Relaxed structures from a DFT study of S on O's site in PbZrO3 (Pbam)

They can include metastable forms and reference structures, such as a clean host or a free molecule. Learned potentials proposed many of the starting structures, and made any amorphous part.

A periodic cell (O95Pb32SZr32, charge -1, atomic moments summing to 0.6 μB), relaxed in r2SCAN:
160
Lattice="0 11.8259 -8.2202 0 -11.8259 -8.2202 -11.8314 0 -8.2202" pbc="T T T"
O -8.862 -0.014 -22.456
O -10.509 -1.84 -20.538
Pb -10.649 1.398 -20.507
O -10.057 3.954 -20.533
O -5.916 -0.01 -18.859
O -8.881 -0.004 -18.648
O -11.815 5.874 -18.645
Zr -10.382 -7.384 -18.478
Zr -10.289 -1.504 -18.464
Zr -7.452 1.451 -18.497
Zr -10.372 4.427 -18.508
O -9.018 -3.084 -18.291
O -6.1 -2.807 -18.259
O -11.597 2.791 -18.262
O -5.699 2.793 -18.277
O -8.649 3.081 -18.199
Pb -10.579 -10.375 -16.49
O -9.936 -7.074 -16.453
O -7.707 -4.75 -16.431
Pb -10.135 -4.485 -16.417
Pb -7.123 -1.545 -16.442
O -10.605 -1.153 -16.425
O -4.728 -1.141 -16.441
O -7.072 1.125 -16.436
O -1.16 1.164 -16.428
Pb -10.608 1.521 -16.426
Pb -4.704 1.536 -16.418
Pb -7.646 4.395 -16.421
O -10.033 4.763 -16.445
O -7.692 7.048 -16.435
Pb -10.101 7.427 -16.437
O -8.552 -8.822 -14.776
O -11.513 -9.118 -14.591
O -3.146 -3.1 -14.613
O -6.133 -2.794 -14.621
O -11.621 2.826 -14.627
O -5.703 2.791 -14.614
O -8.672 3.084 -14.623
O -9.075 8.712 -14.617
O -9.171 -3.203 -14.523
O -2.701 3.142 -14.519
Zr -10.112 -7.636 -14.383
Zr -4.46 -7.387 -14.385
Zr -7.331 -4.477 -14.371
Zr -10.346 -1.492 -14.388
Zr -4.365 -1.461 -14.383
Zr -7.463 1.441 -14.382
Zr -1.501 1.478 -14.378
Zr -10.394 4.448 -14.381
Zr -4.499 4.469 -14.374
Zr -7.334 7.382 -14.399
Zr -10.289 10.35 -14.367
S -11.81 -5.86 -14.268
O -5.834 -5.866 -14.263
O -11.812 5.914 -14.262
O -8.863 -0.051 -14.224
O -2.957 0.023 -14.235
O -5.953 5.889 -14.247
O -2.938 -5.91 -13.987
O -0.026 -0.055 -13.987
O -11.794 0.046 -13.985
O -5.911 -0.005 -14.017
O -8.871 5.915 -14.009
O -3.017 5.931 -14.022
O -8.726 -6.025 -13.949
Pb -10.128 -4.443 -12.413
Pb -4.119 -4.448 -12.364
Pb -7.072 -1.493 -12.393
Pb -4.751 1.498 -12.371
Pb -1.783 4.458 -12.399
Pb -4.737 -10.3 -12.277
O -7.241 -10.003 -12.329
O -4.293 -7.744 -12.329
Pb -1.788 -7.392 -12.271
O -7.434 -4.089 -12.323
O -1.597 -4.094 -12.317
O -10.56 -1.855 -12.307
O -4.595 -1.834 -12.34
Pb -1.15 -1.468 -12.318
Pb -10.662 1.486 -12.302
O -7.234 1.837 -12.343
O -1.28 1.831 -12.318
O -10.202 4.091 -12.326
O -4.352 4.087 -12.32
Pb -7.7 4.424 -12.325
Pb -10.013 7.378 -12.339
O -7.553 7.748 -12.333
O -4.598 10.022 -12.335
Pb -7.081 10.332 -12.266
Pb -7.584 -7.323 -12.211
Pb -4.279 7.476 -12.236
O -2.991 -5.886 -10.652
O -5.935 -0.015 -10.72
O -8.893 5.939 -10.663
O -2.983 5.969 -10.675
O -8.826 -5.949 -10.643
O -11.822 0.002 -10.621
O -0.017 -0.036 -10.625
O -5.912 -5.92 -10.402
O -8.88 0.006 -10.399
O -2.979 0.042 -10.424
Zr -4.468 -7.389 -10.258
O -0.036 -5.962 -10.335
Zr -7.352 -4.433 -10.289
Zr -1.427 -4.445 -10.25
Zr -10.293 -1.488 -10.269
Zr -4.396 -1.429 -10.291
Zr -7.423 1.448 -10.282
Zr -1.522 1.482 -10.278
Zr -4.461 4.448 -10.288
Zr -7.33 7.38 -10.279
Zr -1.392 7.376 -10.298
Zr -4.354 10.386 -10.268
Zr -1.523 -10.321 -10.247
O -6.049 5.754 -10.242
O -2.736 -8.694 -10.123
O -3.146 -3.058 -10.06
O -11.588 2.795 -10.056
O -8.614 3.121 -10.09
O -3.121 8.751 -10.096
O -9.027 -3.077 -10.001
O -0.162 -2.859 -10
O -6.071 -2.832 -9.991
O -5.685 2.79 -10.026
O -2.75 3.107 -10.015
O -0.141 8.981 -9.907
Pb -4.256 -4.376 -8.394
Pb -7.504 4.431 -8.358
Pb -1.272 -1.502 -8.251
O -4.138 -7.112 -8.213
O -1.884 -4.796 -8.231
Pb -7.152 -1.529 -8.248
O -10.64 -1.109 -8.201
O -4.805 -1.026 -8.249
O -7.045 1.09 -8.24
O -1.169 1.182 -8.212
Pb -4.642 1.531 -8.239
Pb -1.701 4.393 -8.213
O -4.087 4.793 -8.216
O -1.784 7.05 -8.212
Pb -4.139 7.415 -8.232
Pb -1.194 10.274 -8.192
Pb -1.689 -7.266 -8.133
O -3.16 -2.852 -6.857
O -6.084 -2.821 -6.405
O -0.347 -2.672 -6.398
O -5.67 2.795 -6.396
O -2.722 3.127 -6.387
O -0.175 8.989 -6.426
Zr -4.425 -1.401 -6.176
Zr -7.38 1.404 -6.165
Zr -1.516 1.486 -6.153
Zr -1.821 -4.161 -6.064
Zr -1.412 7.364 -6.148
O -2.955 0.029 -6.023
O -5.905 -0.003 -5.771
O -1.338 -3.981 -4.059
Pb -1.15 -1.397 -4.089
O -1.298 1.839 -4.099
O -2.966 0.048 -2.192

A periodic cell (O95Pb32SZr32, charge +1, atomic moments summing to 0.8 μB), relaxed in r2SCAN:
160
Lattice="0 11.8259 -8.2202 0 -11.8259 -8.2202 -11.8314 0 -8.2202" pbc="T T T"
O -8.865 -0.022 -22.48
O -10.509 -1.831 -20.549
Pb -10.645 1.385 -20.514
O -10.026 3.914 -20.542
O -5.923 -0.001 -18.868
O -8.889 0.004 -18.646
Zr -10.403 -7.381 -18.488
Zr -10.295 -1.496 -18.489
Zr -7.457 1.46 -18.5
Zr -10.402 4.441 -18.537
O -9.062 -3.105 -18.273
O -6.119 -2.806 -18.288
O -11.625 2.816 -18.272
O -5.701 2.799 -18.283
O -8.646 3.118 -18.214
Pb -10.606 -10.387 -16.514
O -10.053 4.785 -16.471
O -7.716 7.05 -16.452
O -9.997 -7.047 -16.432
O -7.707 -4.76 -16.435
Pb -10.131 -4.461 -16.424
Pb -7.125 -1.521 -16.442
O -10.653 -1.157 -16.435
O -4.759 -1.129 -16.442
O -7.087 1.13 -16.44
O -1.162 1.141 -16.442
Pb -10.608 1.542 -16.446
Pb -4.704 1.526 -16.423
Pb -7.65 4.376 -16.415
Pb -10.121 7.423 -16.444
O -8.522 -8.79 -14.784
O -11.552 -9.058 -14.619
O -3.15 -3.096 -14.632
O -6.129 -2.796 -14.615
O -11.627 2.824 -14.642
O -5.716 2.807 -14.618
O -8.687 3.086 -14.636
O -2.718 3.14 -14.582
O -9.111 8.687 -14.614
O -9.157 -3.192 -14.541
Zr -10.11 -7.644 -14.4
Zr -4.47 -7.4 -14.389
Zr -7.305 -4.486 -14.409
Zr -10.346 -1.478 -14.398
Zr -4.371 -1.461 -14.389
Zr -7.468 1.45 -14.388
Zr -1.509 1.469 -14.387
Zr -10.403 4.451 -14.397
Zr -4.503 4.475 -14.379
Zr -7.35 7.397 -14.395
Zr -10.302 10.343 -14.384
O -2.968 0.027 -14.253
O -11.823 5.918 -14.255
O -5.949 5.908 -14.263
O -5.838 -5.88 -14.239
O -8.863 -0.052 -14.229
O -8.718 -6.008 -13.953
O -2.938 -5.918 -14.004
O -11.784 0.042 -13.969
O -5.915 0.004 -14.014
O -0.015 -0.032 -14.02
O -8.875 5.906 -14.016
O -3.021 5.972 -13.975
S -11.702 -5.765 -13.92
Pb -9.895 -4.386 -12.389
Pb -4.106 -4.433 -12.366
Pb -7.079 -1.465 -12.39
Pb -4.765 1.485 -12.385
Pb -7.715 4.439 -12.354
Pb -10.041 7.37 -12.352
Pb -4.747 -10.311 -12.271
O -7.267 -9.986 -12.332
O -4.266 -7.751 -12.323
Pb -1.779 -7.366 -12.342
O -7.526 -4.062 -12.335
O -1.625 -4.088 -12.331
O -10.534 -1.941 -12.33
O -4.582 -1.832 -12.342
Pb -1.162 -1.486 -12.334
Pb -10.654 1.498 -12.323
O -7.253 1.833 -12.341
O -1.301 1.812 -12.331
O -10.212 4.098 -12.333
O -4.357 4.093 -12.327
Pb -1.824 4.421 -12.339
O -7.549 7.737 -12.335
O -4.564 9.986 -12.333
Pb -7.087 10.309 -12.273
Pb -7.591 -7.372 -12.233
Pb -4.232 7.358 -12.22
O -8.891 -5.888 -10.726
O -5.92 0 -10.702
O -2.993 5.941 -10.657
O -2.981 -5.89 -10.646
O -11.802 0.017 -10.648
O -0.021 -0.028 -10.618
O -8.862 5.9 -10.648
O -0.01 5.912 -10.491
O -5.931 -5.925 -10.394
O -0.01 -5.921 -10.374
O -8.885 -0.016 -10.427
O -2.962 0.014 -10.406
O -5.929 5.909 -10.384
Zr -1.528 -10.335 -10.269
Zr -4.473 -7.385 -10.272
Zr -7.337 -4.431 -10.262
Zr -1.429 -4.443 -10.267
Zr -10.313 -1.49 -10.283
Zr -4.393 -1.44 -10.291
Zr -7.446 1.439 -10.289
Zr -1.533 1.48 -10.291
Zr -4.494 4.436 -10.275
Zr -7.362 7.389 -10.277
Zr -1.435 7.387 -10.31
Zr -4.376 10.373 -10.28
O -9.066 -3.11 -10.052
O -2.74 -8.701 -10.012
O -3.158 -3.077 -10.04
O -6.085 -2.838 -10.016
O -0.195 -2.823 -10.045
O -11.622 2.811 -10.038
O -5.754 2.831 -10.006
O -8.672 3.083 -10.041
O -2.774 3.1 -10.044
O -3.172 8.742 -9.979
O -0.218 9.016 -10.03
Pb -4.28 -4.406 -8.373
Pb -7.548 4.398 -8.371
Pb -1.247 -1.436 -8.322
Pb -4.666 1.534 -8.254
Pb -1.736 -7.391 -8.193
O -4.123 -7.059 -8.217
O -1.824 -4.765 -8.209
Pb -7.172 -1.522 -8.25
O -10.651 -1.162 -8.229
O -4.797 -1.07 -8.238
O -7.05 1.069 -8.236
O -1.165 1.154 -8.219
Pb -1.724 4.394 -8.222
O -4.119 4.758 -8.217
O -1.772 7.047 -8.24
Pb -4.167 7.433 -8.221
Pb -1.235 10.281 -8.213
O -3.34 -3.045 -6.576
O -6.177 -2.765 -6.403
O -0.353 -2.675 -6.397
O -5.668 2.778 -6.396
O -2.718 3.124 -6.389
O -0.2 9.003 -6.417
Zr -1.737 -4.167 -6.185
Zr -4.447 -1.389 -6.168
Zr -7.389 1.392 -6.165
Zr -1.518 1.479 -6.156
Zr -1.424 7.375 -6.174
O -2.943 0.002 -6.037
O -5.913 0.004 -5.728
O -1.822 -3.912 -4.097
Pb -1.21 -1.402 -4.083
O -1.323 1.847 -4.103
O -2.953 0.017 -2.208

A periodic cell (O95Pb32SZr32, charge +3, atomic moments summing to 0.8 μB), relaxed in r2SCAN:
160
Lattice="0 11.8259 -8.2202 0 -11.8259 -8.2202 -11.8314 0 -8.2202" pbc="T T T"
O -8.884 0.02 -22.468
O -10.149 4.075 -20.57
O -10.525 -1.838 -20.549
Pb -10.68 1.382 -20.431
O -5.988 -0.059 -18.86
O -8.974 0.111 -18.667
O -11.697 -5.818 -18.618
O -11.769 5.933 -18.567
Zr -10.418 -7.444 -18.497
Zr -10.302 -1.462 -18.519
Zr -7.437 1.443 -18.48
Zr -10.408 4.41 -18.479
O -8.574 3.201 -18.356
O -8.922 -2.978 -18.296
O -11.595 2.763 -18.323
O -5.681 2.781 -18.34
O -11.672 -9.023 -18.25
O -6.028 -2.871 -18.142
Pb -10.303 -4.464 -16.899
Pb -10.662 -10.404 -16.525
Pb -7.619 -7.359 -16.549
Pb -7.156 -1.559 -16.452
O -10.068 -7.119 -16.425
O -7.607 -4.835 -16.441
O -10.647 -1.07 -16.442
O -4.625 -1.117 -16.446
O -1.171 1.017 -16.448
O -7.135 1.251 -16.435
Pb -10.618 1.441 -16.414
Pb -4.652 1.556 -16.415
Pb -7.609 4.407 -16.431
O -10.019 4.729 -16.432
O -7.665 7.002 -16.436
Pb -10.073 7.392 -16.352
O -5.996 -2.871 -14.772
O -11.716 -9.024 -14.669
O -8.821 -2.87 -14.711
O -2.842 2.967 -14.738
O -8.58 -8.72 -14.64
O -0.192 -2.807 -14.62
O -9.046 8.716 -14.553
O -3.176 -3.147 -14.505
O -11.627 2.803 -14.548
O -5.696 2.816 -14.544
O -8.643 3.154 -14.532
Zr -10.269 -7.729 -14.41
Zr -4.517 -7.383 -14.387
Zr -7.311 -4.334 -14.405
Zr -10.283 -1.532 -14.408
Zr -4.384 -1.461 -14.393
Zr -1.554 1.435 -14.371
Zr -7.471 1.464 -14.384
Zr -10.391 4.407 -14.394
Zr -4.442 4.434 -14.384
Zr -7.351 7.38 -14.388
Zr -10.285 10.37 -14.358
O -5.89 -5.869 -14.264
O -2.928 -0.068 -14.205
O -8.987 0.103 -14.198
O -2.687 5.734 -14.156
O -11.716 6 -14.197
O -5.787 5.991 -14.222
O -9.038 -5.802 -14.13
S -10.541 -5.164 -14.142
O -2.919 -5.943 -14.015
O -5.964 -0.052 -14.037
O -0.006 -0.029 -14
O -8.851 5.94 -13.973
Pb -4.203 -4.415 -12.452
Pb -1.806 -7.389 -12.379
O -7.304 -4.077 -12.352
Pb -1.188 -1.488 -12.401
Pb -10.648 1.448 -12.429
Pb -4.765 1.534 -12.36
Pb -7.741 4.405 -12.351
Pb -10.292 7.257 -12.444
Pb -4.731 -10.275 -12.26
O -7.246 -9.959 -12.329
O -4.241 -7.744 -12.327
O -1.503 -4.113 -12.313
O -10.501 -1.872 -12.323
O -4.656 -1.896 -12.32
Pb -7.118 -1.41 -12.347
O -7.224 1.811 -12.324
O -1.372 1.819 -12.332
O -10.185 4.131 -12.321
O -4.172 4.082 -12.334
Pb -1.757 4.536 -12.291
Pb -4.641 7.398 -12.264
O -7.118 7.74 -12.325
O -4.725 9.889 -12.338
Pb -7.131 10.344 -12.285
Pb -7.673 -7.506 -12.129
Pb -10.474 -4.266 -11.643
O -0.046 -0.042 -10.653
O -2.89 -5.96 -10.57
O -8.893 -5.882 -10.613
O -5.982 -0.082 -10.633
O -2.866 5.825 -10.623
O -8.864 5.953 -10.586
O -5.915 -5.939 -10.358
O -3 0.021 -10.417
O -8.908 0.063 -10.414
O -5.805 5.974 -10.444
Zr -1.566 -10.361 -10.287
Zr -4.456 -7.386 -10.262
Zr -7.348 -4.463 -10.345
Zr -1.49 -4.449 -10.255
Zr -4.382 -1.458 -10.287
Zr -10.291 -1.391 -10.26
Zr -7.429 1.481 -10.267
Zr -1.557 1.464 -10.288
Zr -4.452 4.432 -10.276
Zr -1.554 7.386 -10.282
Zr -4.39 10.363 -10.272
Zr -7.356 7.384 -10.245
O -5.69 2.805 -10.092
O -8.659 3.129 -10.077
O -3.125 8.731 -10.144
O -0.063 8.88 -10.083
O -2.801 -8.778 -9.964
O -9.009 -3.054 -10.046
O -3.107 -3.081 -9.976
O -0.073 -2.885 -9.96
O -2.765 3.079 -9.965
O -5.996 -2.946 -9.867
Pb -4.506 -4.345 -8.343
Pb -7.126 -1.537 -8.265
Pb -1.208 -1.508 -8.273
Pb -1.78 -7.398 -8.173
O -4.179 -7.059 -8.216
O -1.46 -4.761 -8.163
O -10.663 -1.148 -8.219
O -4.732 -1.074 -8.216
O -1.153 1.149 -8.213
O -7.057 1.168 -8.222
Pb -4.649 1.524 -8.238
Pb -1.764 4.4 -8.212
O -4.151 4.8 -8.217
O -1.766 7.091 -8.217
Pb -4.276 7.428 -8.183
Pb -1.208 10.289 -8.219
O -6.072 -2.863 -6.56
O -3.252 -3.115 -6.39
O -0.261 -2.72 -6.403
O -5.67 2.775 -6.365
O -2.757 3.106 -6.416
Zr -1.687 -4.264 -6.182
Zr -4.45 -1.419 -6.158
Zr -7.392 1.418 -6.165
Zr -1.56 1.463 -6.157
Zr -1.438 7.383 -6.171
O -2.966 -0.026 -6.004
O -5.964 -0.054 -5.757
O -0.013 0.012 -5.73
O -1.22 -4.315 -4.16
Pb -1.14 -1.421 -4.162
O -1.396 1.827 -4.104
O -0.024 -0.043 -2.43
O -3.012 0.026 -2.273

A periodic cell (O95Pb32SZr32, charge +5, atomic moments summing to 0.8 μB), relaxed in r2SCAN:
160
Lattice="0 11.8259 -8.2202 0 -11.8259 -8.2202 -11.8314 0 -8.2202" pbc="T T T"
O -8.835 -0.023 -22.455
O -11.805 0.007 -22.216
O -10.516 -1.84 -20.562
Pb -10.704 1.385 -20.457
O -5.925 -0.014 -18.862
O -8.926 0.064 -18.71
O -11.771 -5.871 -18.597
O -11.799 5.934 -18.586
Zr -10.427 -7.461 -18.494
Zr -10.293 -1.439 -18.518
Zr -7.425 1.432 -18.499
Zr -10.417 4.406 -18.503
O -8.995 -3.027 -18.386
O -8.607 3.168 -18.427
O -6.111 -2.805 -18.346
O -11.616 2.763 -18.346
O -5.727 2.815 -18.249
Pb -10.299 -4.546 -17.165
Pb -10.633 -10.426 -16.529
Pb -7.144 -1.557 -16.512
O -10.262 -7.115 -16.394
O -7.577 -4.584 -16.393
O -4.762 -1.249 -16.441
O -10.639 -1.116 -16.447
O -1.15 1.053 -16.448
O -7.156 1.151 -16.444
Pb -10.651 1.547 -16.446
Pb -4.683 1.571 -16.392
Pb -7.652 4.399 -16.404
O -10.08 4.592 -16.445
O -7.619 7.115 -16.441
Pb -10.003 7.352 -16.31
O -2.88 2.932 -14.76
O -8.608 -8.769 -14.682
O -11.732 -9.002 -14.605
O -0.232 -2.783 -14.587
O -11.658 2.806 -14.562
O -5.75 2.87 -14.638
O -9.349 -3.328 -14.511
O -3.232 -3.178 -14.54
O -6.231 -2.728 -14.516
O -8.654 3.094 -14.503
O -9.107 8.678 -14.526
Zr -10.233 -7.757 -14.446
S -10.249 -4.588 -14.408
Zr -7.183 -4.457 -14.377
Zr -4.377 -1.481 -14.387
Zr -10.437 -1.342 -14.36
Zr -7.458 1.417 -14.394
Zr -1.552 1.436 -14.382
Zr -10.427 4.421 -14.392
Zr -4.425 4.417 -14.379
Zr -7.247 7.337 -14.385
Zr -10.287 10.386 -14.374
O -5.841 -5.885 -14.253
O -9.169 -5.708 -14.265
O -2.895 -0.113 -14.263
O -11.774 5.958 -14.257
O -5.768 5.962 -14.294
O -8.801 -0.132 -14.236
O -2.597 5.673 -14.172
O -8.841 5.898 -14.175
O -2.909 -5.966 -13.994
O -5.867 0.046 -14.001
Pb -7.718 4.295 -12.468
Pb -9.999 7.46 -12.539
O -10.216 -7.539 -12.399
Pb -1.802 -7.387 -12.362
Pb -4.096 -4.436 -12.412
O -7.593 -4.186 -12.358
Pb -7.076 -1.498 -12.361
Pb -1.187 -1.503 -12.413
Pb -4.745 1.418 -12.36
Pb -4.726 -10.342 -12.289
O -7.18 -9.929 -12.337
O -4.275 -7.782 -12.332
O -1.629 -4.089 -12.336
O -10.5 -1.823 -12.323
O -4.599 -1.825 -12.327
Pb -10.721 1.535 -12.293
O -1.403 1.807 -12.336
O -7.229 1.859 -12.324
O -10.147 4.131 -12.316
O -4.201 4.107 -12.333
Pb -1.769 4.447 -12.259
O -7.508 7.635 -12.335
O -4.599 9.938 -12.336
Pb -7.102 10.255 -12.33
Pb -7.631 -7.492 -12.062
Pb -4.232 7.45 -12.108
Pb -10.277 -4.328 -11.643
O -5.901 0.029 -10.658
O -0.021 -0.024 -10.669
O -2.944 -5.936 -10.638
O -2.9 5.857 -10.621
O -8.896 -5.9 -10.474
O -5.947 -5.984 -10.408
O -2.967 -0.02 -10.385
O -8.92 0.072 -10.382
O -5.819 5.971 -10.372
Zr -1.576 -10.363 -10.265
Zr -4.46 -7.417 -10.271
Zr -7.303 -4.464 -10.311
Zr -1.488 -4.457 -10.299
Zr -4.387 -1.483 -10.28
Zr -10.288 -1.401 -10.276
Zr -1.572 1.446 -10.29
Zr -7.424 1.451 -10.267
Zr -4.463 4.419 -10.273
O -8.871 5.906 -10.342
Zr -7.311 7.373 -10.262
Zr -4.401 10.37 -10.278
Zr -1.467 7.362 -10.246
O -3.212 8.645 -10.181
O -9.074 -3.09 -10.053
O -11.635 2.737 -10.119
O -0.168 8.975 -10.149
O -2.805 -8.778 -9.979
O -3.116 -3.088 -10.018
O -6.08 -2.85 -10.045
O -0.115 -2.89 -10.008
O -5.814 2.916 -9.951
O -8.701 3.089 -10.009
O -2.789 3.072 -9.989
Pb -7.577 4.438 -8.473
Pb -4.295 -4.465 -8.346
Pb -1.21 -1.522 -8.323
Pb -4.679 1.491 -8.253
O -4.124 -7.01 -8.231
O -1.696 -4.773 -8.215
Pb -7.149 -1.561 -8.236
O -4.781 -1.153 -8.219
O -10.678 -1.143 -8.222
O -7.072 1.076 -8.218
O -1.15 1.145 -8.225
Pb -1.743 4.378 -8.213
O -4.114 4.819 -8.214
O -1.815 7.104 -8.213
Pb -4.207 7.37 -8.216
Pb -1.223 10.313 -8.197
Pb -1.756 -7.397 -8.144
O -3.279 -3.165 -6.408
O -6.174 -2.762 -6.374
O -0.217 -2.823 -6.419
O -5.7 2.795 -6.447
O -2.77 3.085 -6.431
Zr -1.683 -4.26 -6.191
Zr -4.434 -1.431 -6.162
Zr -7.369 1.4 -6.163
Zr -1.571 1.452 -6.164
Zr -4.473 4.388 -6.173
Zr -1.423 7.372 -6.169
O -2.961 -0.033 -6.053
O -0.005 0.022 -5.787
O -5.89 0.002 -5.744
O -1.554 -4.207 -4.135
O -1.375 1.791 -4.108
Pb -1.194 -1.492 -3.961
O -0.012 -0.022 -2.415
O -2.928 -0.065 -2.222

A periodic cell (O47Pb16SZr16, charge -2), relaxed in r2SCAN:
80
Lattice="-5.9157 0 8.2202 5.9157 0 8.2202 0 11.8259 0" pbc="T T T"
O 0.241 2.796 1.747
O -0.368 9.201 1.907
S 0.044 6.014 2.133
O 0.074 0.083 2.399
Pb -1.556 4.481 3.772
Pb -1.222 10.482 4.007
Pb 1.218 1.378 4.052
O -1.274 1.827 4.104
O 1.504 3.988 4.094
Pb 1.836 7.41 4.121
O -1.718 7.923 4.127
O 1.358 10.025 4.109
O 3.02 5.872 5.726
O 0.106 0.104 5.783
O -3.041 6.025 5.852
O 3.058 11.732 6.001
O -2.9 11.816 6.015
Zr 4.392 1.511 6.131
Zr 1.526 4.414 6.122
O 0.153 6.071 6.118
Zr -1.425 7.391 6.103
Zr -1.49 1.488 6.178
Zr -4.388 4.413 6.227
Zr 4.464 7.365 6.237
Zr -4.349 10.375 6.167
Zr 1.526 10.375 6.166
O 2.739 8.691 6.349
O 2.988 2.949 6.358
O -2.857 2.994 6.449
O -0.166 9.02 6.433
O 0.035 3.006 6.543
O -3.075 8.817 6.469
Pb 1.568 7.353 8.072
O -1.187 1.03 8.193
O 4.625 1.187 8.242
Pb -4.685 1.511 8.181
Pb 1.259 1.547 8.232
Pb -1.414 4.307 8.164
O -4.1 4.792 8.225
O 1.787 4.777 8.242
O -1.713 7.137 8.23
O 4.043 7.071 8.23
Pb -4.118 7.369 8.169
Pb -1.259 10.257 8.178
Pb 4.675 10.49 8.193
O -4.725 10.616 8.234
O 1.169 10.726 8.203
Pb 4.439 4.501 8.505
O -2.81 2.848 9.781
O -0.073 3.068 9.829
O 2.603 8.815 9.819
O -3.243 8.611 10.103
O -0.249 9.085 10.097
O 2.435 2.381 10.248
Zr -1.458 1.397 10.266
Zr 4.353 1.57 10.277
Zr -4.144 4.223 10.283
Zr 1.57 4.365 10.268
Zr -1.389 7.37 10.28
Zr 4.153 7.692 10.3
Zr -4.385 10.333 10.28
Zr 1.498 10.447 10.274
O 3.199 11.595 10.442
O -2.875 11.727 10.415
O 0.047 5.934 10.538
O 0.202 0.211 10.557
O -2.777 5.764 10.695
O 2.799 6.094 10.763
Pb 1.314 1.546 12.33
O -1.273 1.838 12.302
O 1.453 4.058 12.346
O -1.602 7.764 12.345
O 1.342 10.085 12.328
Pb -1.343 4.597 12.394
Pb 1.577 7.256 12.444
Pb -1.15 10.253 12.491
O 0.018 5.929 14.098
O -0.002 11.813 14.167
O -0.196 8.999 14.52
O 0.146 2.861 14.664

A periodic cell (O47Pb16SZr16, charge -2), relaxed in r2SCAN:
80
Lattice="-5.9157 0 8.2202 5.9157 0 8.2202 0 11.8259 0" pbc="T T T"
O 0.349 2.726 1.868
Zr 1.48 10.35 2.088
S 0.015 5.927 2.193
O -0.309 9.167 2.218
O 0.039 0.051 2.387
Pb -1.792 4.46 3.971
Pb 1.81 7.388 4.048
Pb 1.2 1.347 4.06
O -1.31 1.81 4.114
O 1.756 3.969 4.108
O -1.847 7.867 4.065
Pb -1.309 10.257 4.119
O 1.583 10.147 4.153
O 0.106 0.111 5.835
O -2.907 5.887 5.823
O 2.977 5.889 5.789
O 0.043 5.976 5.982
O 2.987 0.001 6.085
Zr -1.496 1.466 6.142
Zr 4.376 1.459 6.143
Zr 1.451 4.429 6.109
Zr -1.485 7.407 6.132
O -0.255 9.107 6.217
Zr 1.523 10.389 6.186
O -2.823 11.732 6.214
Zr 4.444 7.414 6.319
O -3.207 8.678 6.349
O -2.822 3.018 6.433
O 3.099 3.06 6.377
O 0.087 2.923 6.46
O 2.763 8.755 6.513
Pb -1.63 4.42 8.026
Pb -4.762 1.454 8.051
Pb 1.508 7.316 8.096
Pb 4.734 10.024 8.137
Pb -1.326 10.344 8.127
O -1.094 1.067 8.23
O 4.698 1.408 8.22
Pb 1.258 1.542 8.159
Pb 4.222 4.356 8.221
O -4.041 4.707 8.226
O 1.682 4.676 8.215
O 3.723 6.72 8.228
O -1.54 7.224 8.202
Pb -4.51 7.531 8.244
O -4.666 10.325 8.218
O 1.03 10.72 8.221
O 2.639 8.829 9.771
O -2.514 3.081 9.913
O 0.326 2.721 10.106
Zr 4.189 7.607 10.123
O 3.266 3.224 10.18
Zr -4.175 4.169 10.242
Zr -1.463 7.368 10.25
O -3.23 8.65 10.188
O -2.963 0 10.314
O 2.883 0.127 10.329
Zr -1.462 1.374 10.277
Zr 4.414 1.452 10.257
Zr 1.417 4.479 10.277
O -0.245 9.061 10.3
Zr 1.463 10.442 10.268
O -0.043 5.885 10.391
O 0.011 0.001 10.747
O -2.847 5.838 10.739
O 2.824 6.011 10.726
Pb 1.17 1.572 12.273
O -1.31 1.851 12.328
Pb -1.367 10.11 12.298
O 1.74 10.073 12.281
O 1.541 4.127 12.36
Pb -1.681 4.537 12.434
O -1.666 7.715 12.396
Pb 1.707 7.434 12.452
O 0.166 0.159 14.166
O -0.216 9.143 14.169
Zr 1.53 10.374 14.31
Zr 1.448 4.463 14.421
O 0.04 6.008 14.44
O 0.153 2.915 14.62

A periodic cell (O47Pb16SZr16, charge +5, net moment 1 μB), relaxed in HSE06 with forces of up to 0.11 eV/Å left:
80
Lattice="-5.9157 0 8.2202 5.9157 0 8.2202 0 11.8259 0" pbc="T T T"
O 0.034 2.879 1.89
O -0.191 9 1.857
Zr 1.399 10.474 2.099
O 0.044 0.066 2.416
O 1.623 4.289 4.049
Pb -1.831 4.365 4.025
O -1.383 1.795 4.138
O -1.551 7.465 4.097
O 1.316 10.053 4.119
Pb 1.065 1.439 4.265
Pb -1.162 10.325 4.26
Pb 1.391 7.583 4.801
O -0.052 11.798 5.796
O 2.863 0.08 6.011
O 2.865 5.992 6.019
Zr 1.405 4.405 6.125
Zr -4.413 10.396 6.131
O -2.987 11.822 6.067
Zr 4.342 1.419 6.175
Zr -1.588 1.463 6.183
O 3.162 3.144 6.19
O -2.947 5.859 6.193
O 0.009 5.925 6.17
Zr -1.494 7.373 6.234
O -3.157 8.721 6.165
O -0.118 8.935 6.201
Zr 1.546 10.432 6.222
O 2.8 8.79 6.272
O 0.15 2.811 6.36
O -2.824 3.068 6.449
Pb -4.499 7.277 7.561
Pb -1.772 4.509 7.974
Pb -4.806 1.375 8.076
Pb 4.741 10.167 8.13
O -1.148 1.078 8.225
O 4.693 1.188 8.213
O 1.753 4.627 8.206
Pb 1.757 7.139 8.186
O 4.262 7.211 8.223
Pb -1.251 10.335 8.204
O 1.12 10.639 8.232
O -4.761 10.657 8.209
Pb 1.172 1.594 8.251
Pb 4.126 4.388 8.347
O -4.331 4.694 8.285
O -1.627 7.264 8.274
O 0.169 2.825 10.096
O -2.765 2.973 10.065
O 3.085 3.001 10.093
O -0.329 9.147 10.128
Zr -4.352 4.044 10.22
O -3.362 8.485 10.195
O 2.624 8.633 10.209
Zr -1.513 1.346 10.267
Zr 4.33 1.411 10.289
Zr 1.449 4.364 10.283
O 3.307 5.694 10.345
O 0.281 6.057 10.304
S -4.204 7.207 10.306
Zr -1.167 7.376 10.259
Zr 4.269 7.567 10.269
Zr 1.496 10.425 10.27
O -2.815 11.591 10.321
O -3.144 6.097 10.42
O 2.974 11.746 10.431
O 0.054 0.032 10.678
Pb 1.12 1.469 12.337
O -1.365 1.81 12.313
O 1.731 4.215 12.342
Pb 1.736 7.578 12.334
O -1.477 7.652 12.277
O 1.252 9.954 12.324
Pb -1.218 10.252 12.279
Pb -1.784 4.149 12.527
O -0.016 0.004 14.087
O 0.062 5.959 14.32
Zr -1.496 7.339 14.291
Zr 1.395 4.351 14.393
O 0.13 2.808 14.477
O -0.13 8.917 14.625
